Calculated properties

lanthanum hafnium cobalt boride (LaHfCo₆B₄) (Pmmm, no. 47)
functional: r²SCAN
rigidity modulus: 133 GPa
tensile modulus: 331 GPa
Poisson's ratio: 0.25
D_calc: 9.18 g/cm3
bulk modulus (K): 217 GPa
universal anisotropy factor AU: 0.19

BaMo(PO₄)₂ (P3̄, no. 147)
functional: r2SCAN+U
rigidity modulus: 29.7 GPa
tensile modulus: 75.3 GPa
Poisson's ratio: 0.27
D_calc: 4.31 g/cm3
bulk modulus (K): 53.5 GPa
universal anisotropy factor AU: 0.91

platinum gold arsenide (Pt₃AuAs₈) (R3̄, no. 148)
functional: r²SCAN
rigidity modulus: 72.6 GPa
tensile modulus: 185 GPa
Poisson's ratio: 0.27
D_calc: 10.3 g/cm3
bulk modulus (K): 137 GPa
universal anisotropy factor AU: 0.55

CoGaAlO4 (P4122)
functional: r2SCAN+U
rigidity modulus: 90.2 GPa
tensile modulus: 236 GPa
Poisson's ratio: 0.31
D_calc: 5.23 g/cm3
bulk modulus (K): 204 GPa
universal anisotropy factor AU: 0.82

ZrTi3C2Sb2 (P3m1)
functional: r²SCAN
rigidity modulus: 51.7 GPa
tensile modulus: 139 GPa
Poisson's ratio: 0.34
D_calc: 6.65 g/cm3
bulk modulus (K): 144 GPa
universal anisotropy factor AU: 2.8

intermetallic LaNi₂Al₉ (I4₁/amd, no. 141)
functional: r²SCAN
rigidity modulus: 50.9 GPa
tensile modulus: 131 GPa
Poisson's ratio: 0.29
D_calc: 4.28 g/cm3
bulk modulus (K): 102 GPa
universal anisotropy factor AU: 0.46

CrPdPt6 (P4/mmm)
functional: r²SCAN
rigidity modulus: 78.2 GPa
tensile modulus: 212 GPa
Poisson's ratio: 0.35
D_calc: 18.4 g/cm3
bulk modulus (K): 243 GPa
universal anisotropy factor AU: 0.22

scandium nickel silicide (ScNi₃Si₂) (P6/mmm, no. 191)
functional: r²SCAN
rigidity modulus: 101 GPa
tensile modulus: 255 GPa
Poisson's ratio: 0.26
D_calc: 5.97 g/cm3
bulk modulus (K): 174 GPa
universal anisotropy factor AU: 0.09

intermetallic Zr₃ZnAl (Cmcm, no. 63)
functional: r²SCAN
rigidity modulus: 36.2 GPa
tensile modulus: 97.6 GPa
Poisson's ratio: 0.35
D_calc: 6.07 g/cm3
bulk modulus (K): 108 GPa
universal anisotropy factor AU: 5.5

CaRuIrGe2 (I-4m2)
functional: r²SCAN
rigidity modulus: 65.6 GPa
tensile modulus: 167 GPa
Poisson's ratio: 0.27
D_calc: 8.83 g/cm3
bulk modulus (K): 121 GPa
universal anisotropy factor AU: 0.26

K₂SbCl₃F₂ (P2₁2₁2₁, no. 19)
functional: r²SCAN
rigidity modulus: 8.0 GPa
tensile modulus: 20.7 GPa
Poisson's ratio: 0.30
D_calc: 2.86 g/cm3
bulk modulus (K): 16.9 GPa
universal anisotropy factor AU: 0.50

iridium indium sulfide (IrIn₄S₂) (C2/m, no. 12)
functional: r2SCAN+rVV10
rigidity modulus: 24.3 GPa
tensile modulus: 62.0 GPa
Poisson's ratio: 0.28
D_calc: 7.16 g/cm3
bulk modulus (K): 39.9 GPa
universal anisotropy factor AU: 1.5

cadmium(II) oxide (R3m, no. 160)
functional: r²SCAN
rigidity modulus: 16.4 GPa
tensile modulus: 46.8 GPa
Poisson's ratio: 0.43
D_calc: 6.54 g/cm3
bulk modulus (K): 106 GPa
universal anisotropy factor AU: 0.37
experimental value: CdO (Fm-3m): bulk modulus 147 GPa (powder, high-pressure X-ray diffraction); CdO (cubic, Fm-3m): density 8150 kg/m³ (298 K)

La2YBi3 (Immm)
functional: r2SCAN+rVV10
rigidity modulus: 32.0 GPa
tensile modulus: 80.4 GPa
Poisson's ratio: 0.26
D_calc: 7.94 g/cm3
bulk modulus (K): 55.0 GPa
universal anisotropy factor AU: 1.5

silver palladium fluoride (AgPdF₆) (Cc, no. 9)
functional: r²SCAN
rigidity modulus: 16.2 GPa
tensile modulus: 43.1 GPa
Poisson's ratio: 0.33
D_calc: 5.19 g/cm3
bulk modulus (K): 42.6 GPa
universal anisotropy factor AU: 1.3

intermetallic Mg₃RhAu₂Ga₃ (P6̄2m, no. 189)
functional: r²SCAN
rigidity modulus: 34.4 GPa
tensile modulus: 91.8 GPa
Poisson's ratio: 0.33
D_calc: 8.52 g/cm3
bulk modulus (K): 84.6 GPa
universal anisotropy factor AU: 1.6

intermetallic Ti₃VNi₂ (Pmma, no. 51)
functional: r²SCAN
rigidity modulus: 36.3 GPa
tensile modulus: 101 GPa
Poisson's ratio: 0.39
D_calc: 6.14 g/cm3
bulk modulus (K): 146 GPa
universal anisotropy factor AU: 2.4

strontium hexagallate (P6₃mc, no. 186)
functional: r²SCAN
rigidity modulus: 83.0 GPa
tensile modulus: 217 GPa
Poisson's ratio: 0.31
D_calc: 6.14 g/cm3
bulk modulus (K): 184 GPa
universal anisotropy factor AU: 0.18

MnSnVF6 (P-31c)
functional: r2SCAN+U
rigidity modulus: 18.6 GPa
tensile modulus: 51.1 GPa
Poisson's ratio: 0.38
D_calc: 4.20 g/cm3
bulk modulus (K): 65.8 GPa
universal anisotropy factor AU: 1.5

intermetallic LaRh₂Cu₄ (I4/mmm, no. 139)
functional: r²SCAN
rigidity modulus: 48.8 GPa
tensile modulus: 132 GPa
Poisson's ratio: 0.35
D_calc: 9.35 g/cm3
bulk modulus (K): 143 GPa
universal anisotropy factor AU: 0.56

intermetallic Ca₅PtAu₄ (P4/mmm, no. 123)
functional: r²SCAN
rigidity modulus: 25.3 GPa
tensile modulus: 66.4 GPa
Poisson's ratio: 0.31
D_calc: 8.57 g/cm3
bulk modulus (K): 59.1 GPa
universal anisotropy factor AU: 0.07

intermetallic CaYAg₄ (Cmmm, no. 65)
functional: r²SCAN
rigidity modulus: 26.3 GPa
tensile modulus: 69.9 GPa
Poisson's ratio: 0.33
D_calc: 7.24 g/cm3
bulk modulus (K): 68.0 GPa
universal anisotropy factor AU: 1.0

intermetallic LaMg₇Zn₅ (Imm2, no. 44)
functional: r²SCAN
rigidity modulus: 40.5 GPa
tensile modulus: 97.7 GPa
Poisson's ratio: 0.20
D_calc: 4.16 g/cm3
bulk modulus (K): 55.1 GPa
universal anisotropy factor AU: 0.12

silver iron scandium oxide (Ag₂FeScO₄) (P3̄m1, no. 164)
functional: r2SCAN+U
rigidity modulus: 39.4 GPa
tensile modulus: 108 GPa
Poisson's ratio: 0.37
D_calc: 6.01 g/cm3
bulk modulus (K): 137 GPa
universal anisotropy factor AU: 7.1